Computed values

Task: estimate the PET-OMat-S (machine-learned potential) result for VNiSi (F-43m, cubic) (remark: without LO-TO splitting).
Answer: top optical phonon 335 cm⁻¹

Task: estimate the rev-vdW-DF2 result for B2NSb (P-6m2, hexagonal) (remark: doubtful).
Answer: lattice constant c 6.399 Å

Q: What does PBEsol give for WC-type molybdenum mononitride (P-6m2, hexagonal) (under biaxial strain of -1.5% in the (0001) plane)?
A: The strain normal to the (0001) plane is 0.975 %.

Task: estimate the r2SCAN result for CdZnO2 (P3m1).
Answer: calculated band gap 0.16 eV

Q: What does PBEsol give for LaYO3 (lanthanum yttrium oxide) (P3m1, trigonal) ((0001) biaxial strain, ε∥ = +3%, ε⊥ = 0)?
A: The energy relative to the unstrained cell is 27.12 meV/atom and the mean in-plane stress, positive in tension is 9.508 GPa.

Task: estimate the MS2 result for ScPb2NbO6 (Amm2, orthorhombic) (under biaxial strain of -0.5% in the (001) plane).
Answer: calculated band gap 2.86 eV
As measured, unstrained ScPb2NbO6 (alloy, Pm-3m) has a band gap of 3.2 eV (optical absorption edge).

Task: estimate the PBEsol result for ScIn2AlN4 (P-42m, tetragonal) (in the unit cell of ScGa2AlN4).
Answer: mean electron mass 0.27 electron masses

Task: estimate the PBE result for SrTiO3 (STO) (R3m, rhombohedral).
Answer: static permittivity 116.6
When SrTiO3 (Pm-3m) is measured, the static permittivity is 290 (dielectric spectroscopy up to GHz).

Task: estimate the HSE06@PBE result for SnSiO4 (Cmmm, orthorhombic).
Answer: calculated band gap 3.66 eV

Q: What does PBEsol give for SnGe5N8 (Pm, monoclinic) ((001) biaxial strain, ε∥ = +2.4%, ε⊥ = 0)?
A: The calculated smallest direct gap is 1.178 eV.

Task: estimate the rev-vdW-DF2 result for monoclinic MnSb2S4 (under biaxial strain of -0.75% in the (001) plane).
Answer: net moment 0.71 μB per atom

Task: estimate the PET-OMAD-S (machine-learned potential) result for Si5GeN8 (Cc, monoclinic).
Answer: volume 10.8 Å³ per atom